Calculated properties

GAM run on tetragonal ordered InAs0.875Sb0.125 in P-4m2, under biaxial strain of +1.2% in the (001) plane finished: strain energy = 1.485 meV per atom, mean in-plane normal stress in the tension-positive convention = 0.675 GPa
PBEsol run on Mg5TaO6 in C2/m finished: ν (Hill average) = 0.406, longitudinal wave speed cL in a polycrystal = 5.830 km/s, vt (polycrystal) = 2.320 km/s, Debye temperature from elastic constants = 365.8 K
MACE-MPA-0 (machine-learned potential) run on monoclinic Au2SrBa3O in C2/m, uniaxial strain ε = -0.5% along [010] finished: volume = 33.2 Å³ per atom
Stillinger-Weber (force field) run on rhombohedral Zn2Hg2CdSe5 in R3m, in the unit cell of CdHg2Zn2S5 finished: arithmetic mean of the Voigt and Reuss shear moduli = 25.40 GPa, isotropic Young's modulus in the Voigt–Reuss–Hill (VRH) scheme = 69.37 GPa, elastic stiffness c11 = 107.8 GPa, elastic stiffness c12 = 63.59 GPa, elastic stiffness c13 = 73.79 GPa, elastic stiffness c33 = 151.3 GPa
HSE06 run on Ru4ZnGa5 in P4/mmm (remark: doubtful) finished: Debye temperature from elastic constants = 405.5 K
r²SCAN run on PbSnZnSe3 in I4mm, at 4 GPa finished: volume change = -7.770 %
r²SCAN run on Ni2Fe in P2/m, +1.8% shear strain between [010] and [001] finished: net spin moment = 1.42 μ_B/atom [expt.: unstrained Ni2Fe (alloy, Fm-3m): saturation moment per atom 1.444 μB (2 K, SQUID)]
HSE06 run on tetragonal AlCoIrMn in P4/nmm, uniaxial strain ε = +1.6% along [001] finished: net spin moment = 1.30 μ_B/atom
r²SCAN run on Ti6CSe2 in C2/m finished: volume = 14.9 Å³ per atom
PBEsol run on Cu2CdZrTe4 in Aem2 finished: formation energy from the elements = -0.22 eV per atom
EAM (force field) run on tetragonal Al8Au in I4/mmm finished: K0 = 81 GPa
HISS run on trigonal Pb2FeC6P6 in P-3 (remark: doubtful) finished: hole effective mass (harmonic mean over directions) = 1.091 mₑ
SCAN+rVV10 run on tetragonal AgPt6Sc in P4/mmm finished: calculated band gap = 0.00 eV
HSE06 run on monoclinic SnPb3Te4 in C2/m, under biaxial strain of +1% in the (001) plane, other dimensions fixed finished: calculated direct gap Eg,dir = 0.954 eV
r²SCAN+D3(BJ)-ATM+SOC run on φ-AgIn2 in I4/mcm finished: N(E) within ~0.2 eV of EF = 0.380 states/eV per atom
PET-OMAD-S+D3(BJ) (machine-learned potential) run on Sb4TeSe3I4 in P3m1 finished: K0 = 30 GPa
rev-vdW-DF2 run on monoclinic ZrHfSe3Te in Pm finished: formation energy from the elements = -1.23 eV per atom
r²SCAN run on MgLa2Zn3Al4 in P-4m2 finished: N(E) within ~0.2 eV of EF = 0.288 states/eV per atom, arithmetic mean of the Voigt and Reuss shear moduli = 49.66 GPa, isotropic Young's modulus in the Voigt–Reuss–Hill (VRH) scheme = 120.6 GPa, elastic stiffness c11 = 127.6 GPa, elastic stiffness c12 = 32.66 GPa, elastic stiffness c13 = 50.20 GPa
PBEsol run on tetragonal GaPtMg in I4mm (remark: doubtful: two programs disagree under PBEsol) finished: refractive index at a wavelength of 193 nm = 1.398
HSE06+D3 run on rhombohedral As2SSe2 in R-3m, uniaxial strain ε = +2.4% along [11-20] finished: calculated band gap = 0.79 eV [expt.: unstrained As2SSe2 (amorphous): optical gap 1.94 eV]
mBEEF run on orthorhombic Cd2Ni3Pt3 in Pmmm finished: N(E) within ~0.2 eV of EF = 0.603 states/eV per atom, spin polarisation near the Fermi level = -45.13 %, maximum site-projected spin moment = 0.843 μ_B
r²SCAN run on tetragonal Au8Rh in I4/mmm finished: N(E) within ~0.2 eV of EF = 0.474 states/eV per atom
rVV10 run on monoclinic perfluoropentacene (C22F14) in P21/c, under biaxial strain of -1% in the (010) plane finished: CBM effective mass = 2.27 mₑ
LDA run on CsMnBiCl6 in P312 (remark: doubtful) finished: CBM effective mass = 7.74 mₑ
PBEsol run on Ti2CoAl5 in P4/mmm, at 3 GPa finished: net spin moment = 0.10 μ_B/atom
r²SCAN run on hexagonal Ni7Si in P-6m2 (remark: doubtful) finished: wavenumber of the lowest-lying optical phonon at the Brillouin zone centre (negative if imaginary) = 105.8 cm^-1
rev-vdW-DF2 run on trigonal TiW2S2Se4 in P3m1, uniaxial strain ε = -3.6% along [11-20] finished: N(E) within ~0.2 eV of EF = 0.245 states/eV per atom, strain energy = 14.82 meV per atom, uniaxial stress σ (positive in tension) = -6.650 GPa
r²SCAN run on tetragonal Ag2TaHf5 in P-4m2, uniaxial strain ε = -1.2% along [001] finished: calculated band gap = 0.00 eV
PBEsol run on orthorhombic CuAgCo2 in Pmma finished: calculated band gap = 0.00 eV
r²SCAN0 run on trigonal Sn3Br2I4 in P-3m1, at 4 GPa finished: calculated direct gap Eg,dir = 2.613 eV
PBEsol run on rhombohedral InScS2 in R-3m finished: volume = 21.6 Å³ per atom
RPA@r²SCAN run on Hf2N in P42/mnm finished: formation energy from the elements = -1.22 eV per atom